Simulation summary

Q: What does DFT-LDA give for CdAlAsS in R3m, rhombohedral (with the lattice vectors of CdGaAsS)?
A: The softest optical mode frequency at q = 0 (negative if unstable) is 57.03 1/cm.

Q: What does GGA-PBEsol give for NaLi2V3O6 in Cm, monoclinic (with the lattice vectors of NaLi2Nb3O6) (remark: without LO-TO splitting)?
A: The top zone-centre optical mode is 629 1/cm.

Q: What does HSE give for TaNb4CN4 in P3m1, trigonal (remark: doubtful: it includes the strain energy of another functional's geometry)?
A: The formation energy from the elements is -1.09 eV atom⁻¹.

Q: What does r²SCANh give for Ga2AlIn2Sb5 in R3m?
A: The computed Eg^dir is 0.603 eV.

Q: What does GGA-PBEsol give for TaTiSi2C4 in P3m1, trigonal (remark: doubtful)?
A: The 300 K lattice-scattering resistivity in the basal plane is 118.2 μΩ cm, the phonon-induced electrical resistivity in the c direction at 300 K is 260.0 μΩ cm, the electron-phonon coupling constant λ is 0.623 and the electronic MFP λe (T = 300 K) is 2.071 nm.

Task: estimate the PET-OMAD-S (machine-learned potential) result for Ta5WN6 in P-6.
Answer: softest optical mode frequency at q = 0 (negative if unstable) 152.4 1/cm

Task: estimate the r²SCAN result for VCr3S6 in R-3, rhombohedral (remark: not the ground state).
Answer: volumetric mass density 3.758 g/cc, avg. NN distance rNN 2.399 angstrom, a-axis length 6.042 angstrom, c 16.74 angstrom and average bond length from S to its 4 closest atoms 2.414 angstrom

Q: What does rVV10 give for HfZr2S4Se2 in P-3m1, trigonal?
A: The atomic volume is 23.9 Å^3/atom.

Task: estimate the r²SCAN+rVV10 result for BaO in P63mc (on the lattice of PbO) (remark: without LO-TO splitting).
Answer: top zone-centre optical mode 410 1/cm
Experimentally, unstrained BaO (Fm-3m) has a highest zone-centre phonon of 146 cm⁻¹ (infrared TO mode).

Q: What does PET-OMat-S (machine-learned potential) give for Ba2CrSbO6 in C2/m, monoclinic (with the lattice vectors of Sr2CrSbO6)?
A: The softest optical mode frequency at q = 0 (negative if unstable) is 134.1 1/cm.

Task: estimate the PET-OMat-S (machine-learned potential) result for Mn4Pd in I4/mmm, tetragonal (remark: not the ground state; without LO-TO splitting).
Answer: top zone-centre optical mode 245 1/cm

Q: What does TM give for VFe4 in I4/mmm, tetragonal (remark: doubtful)?
A: The atomic volume is 11.5 Å^3/atom.

Q: What does r²SCAN-L give for ordered W0.5Mo0.5O2 in Cmmm, orthorhombic?
A: The electronic density of states near the Fermi level (within about 0.2 eV) is 0.319 states/eV per atom.

Q: What does DFT-LDA give for CrV2ScN in P4/mmm, tetragonal?
A: The electronic density of states near the Fermi level (within about 0.4 eV) is 1.056 states/eV per atom.

Task: estimate the PBEsol+DMFT result for MoCo in P4/mmm (-2% biaxial strain in the (001) plane).
Answer: computed band-gap energy 0.00 eV

Task: estimate the r²SCAN result for LiSrAs in P-6m2, hexagonal.
Answer: atomic volume 24.2 Å^3/atom
Experiment gives LiSrAs (Pnma) a volume of 23.13 Å³/atom (295 K, diffraction).

Task: estimate the PET-OMAD-S (machine-learned potential) result for SrMgIn2 in Fm-3m.
Answer: longitudinal wave speed cL in a polycrystal 3.102 km/s, transverse acoustic velocity vT in polycrystalline form 1.502 km/s and elastic-constant Debye temperature TD 169.0 K

Q: What does GGA-PBEsol give for Hf2GaN in P63/mmc, hexagonal (uniaxial strain ε = +1% along [1-100])?
A: The atomic volume is 15.2 Å^3/atom.

Task: estimate the GGA-PBEsol result for Ce2N2S in P-3m1 (remark: without LO-TO splitting).
Answer: top zone-centre optical mode 472 1/cm

Q: What does HSE give for PbPtO4 in I41md, tetragonal?
A: The softest optical mode frequency at q = 0 (negative if unstable) is 29.62 1/cm.

Task: estimate the vdW-DF3-opt2 result for Ta2Al in P63/mmc, hexagonal.
Answer: atomic volume 16.9 Å^3/atom

Task: estimate the MACE-MPA-0 (machine-learned potential) result for ScHfIrCu in F-43m, cubic.
Answer: longitudinal wave speed cL in a polycrystal 4.337 km/s, transverse acoustic velocity vT in polycrystalline form 2.125 km/s and elastic-constant Debye temperature TD 275.4 K

Task: estimate the DFT-LDA result for CaAuZn2Si in I4mm, tetragonal.
Answer: softest optical mode frequency at q = 0 (negative if unstable) 88.23 1/cm

Task: estimate the GGA-PBEsol result for ordered In0.5Ga0.5P0.5Sb0.25As0.25 in P2, monoclinic.
Answer: longitudinal wave speed cL in a polycrystal 4.523 km/s, transverse acoustic velocity vT in polycrystalline form 2.512 km/s and elastic-constant Debye temperature TD 283.4 K